Calculated properties

formula & space group & system & functional & remark & result & observed \\
\hline
InAl3PAs3 & Cm & - & DFT-PBEsol & without LO-TO splitting & highest optical phonon frequency at Γ 410 cm⁻¹ & - \\
Y2InN3 (yttrium indium nitride) & #164 & - & DFT (LDA) & - & lowest Γ-point phonon frequency excluding acoustic modes (imaginary reported as negative) 97.06 cm⁻¹ & - \\
CrSiTe3 & - & two-dimensional crystal, +3% biaxial strain in its plane & DFT-PBE & - & largest local spin magnetic moment μ_spin 3.116 μ_B; E_strained − E_unstrained 15.86 meV atom⁻¹; average in-plane stress (tensile positive) 1.994 N/m & - \\
CrS2 & P-3m1 & +1.6% biaxial strain in the (0001) plane & DFT-r2SCAN & - & net spin moment 0.71 μB/atom & - \\
Sn2GeSe6 & - & two-dimensional crystal, +3% biaxial strain in its plane & HSE06@PBE & - & calculated E_gap 1.18 eV & - \\
Ni3Sn2Bi2 & Cm & at 3 GPa & MACE-MPA-0 (machine-learned potential) & - & volume 19.2 Å³ per atom & - \\
ordered Cd0.5Hg0.5S & #8 & -1% uniaxial strain along [100] & Stillinger-Weber (force field) & - & volume 24.9 Å³ per atom & - \\
Ru-Pt compound Ru7Pt & #123 & - & DFT (LDA) & - & volume 13.8 Å³ per atom & - \\
GaP & P63mc & on the lattice of InP & GFN1-xTB (tight binding) & - & C44 25.81 GPa; Poisson's ratio (Voigt–Reuss–Hill average) 0.133; vL (polycrystal) 4.634 km/s; speed of sound (shear waves, polycrystal) 3.016 km/s; Debye temperature from elastic constants 329.4 K & unstrained GaP (F-43m): Poisson's ratio = 0.31 (single crystal), longitudinal speed of sound = 6.33 km/s, transverse speed of sound = 3.75 km/s; unstrained GaP (cubic, F-43m): Debye temperature = 445 K (300 K) \\
ordered Mg0.5Hg0.5I2 & #115 & -0.75% biaxial strain in the (001) plane & optB88-vdW & - & E_strained − E_unstrained 0.339 meV atom⁻¹; average in-plane stress (tensile positive) -0.156 GPa & - \\
InGaN2 & P3m1 & -3% uniaxial strain along [11-20] & DFT-PBEsol & - & average transverse strain 0.804 % & - \\
In2AlGaO6 (indium aluminum gallium oxide) & #146 & - & GLLB-SC & - & effective mass of electrons 0.28 m_0 & - \\
ordered ZnSe0.5Te0.5 & #156 & - & DFT-PBE & - & C13 27.37 GPa; C33 99.01 GPa; C44 19.73 GPa & - \\
Zr4Mo2BN & #164 & - & LAK & doubtful: it includes the strain energy of another functional's geometry & formation energy -0.28 eV atom⁻¹ & - \\
RuNiBi2 & P-3m1 & +0.8% biaxial strain in the (0001) plane & MACE-MPA-0 (machine-learned potential) & - & volume 20.3 Å³ per atom & - \\
SnSSe & - & two-dimensional crystal & HSE06@PBE & - & calculated smallest direct gap 1.551 eV & - \\
CuTlO2 & P63/mmc & at 12 GPa & PW91 & doubtful: it includes the strain energy of another functional's geometry & enthalpy with the P4/mmm phase taken as zero 73.66 meV atom⁻¹ & - \\
hcp Sn & P63/mmc & at 3 GPa & GFN1-xTB (tight binding) & without LO-TO splitting & highest optical phonon frequency at Γ 243 cm⁻¹ & Sn (beta-Sn, body-centred tetragonal, I41/amd) at ambient pressure: highest zone-centre phonon = 125.1 cm⁻¹ (300 K, Raman scattering) \\
2H-CuScO2 & P63/mmc & - & DFT-PBEsol & - & effective mass of electrons 0.99 m_0 & - \\
Hf3Nb2Mo3N8 & Pm & +3% uniaxial strain along [100] & DFT-PBEsol & - & lattice constant a 5.206 Å; lattice parameter b 2.915 Å; lattice parameter c 11.42 Å; crystal density 10.74 g cm⁻³; average distance from each atom to its closest neighbor 2.204 Å; shortest Hf–neighbor distance in the first coordination shell 2.228 Å & - \\
HfMoCN & #160 & - & DFT-PBEsol & - & crystal density 11.39 g cm⁻³; average distance from each atom to its closest neighbor 2.168 Å; lattice constant a 3.161 Å; lattice parameter c 30.36 Å; ⟨dNN⟩ (Mo site, 6-fold coordination) 2.211 Å & - \\
Ge2SbBiS5 & P3m1 & - & DFT-HSE06 & - & calculated E_gap 0.86 eV & - \\
gamma-Nb4N3 & - & +3% biaxial strain in the (100) plane & DFT-PBE & - & calculated E_gap 0.00 eV & unstrained NbN0.75 (alloy): band gap = 0 eV (metallic, no gap) \\
Mn-Fe-Pd-Ni compound MnFePdNi5 & #123 & - & PET-OMat-S (machine-learned potential) & - & formation energy -0.09 eV atom⁻¹ & - \\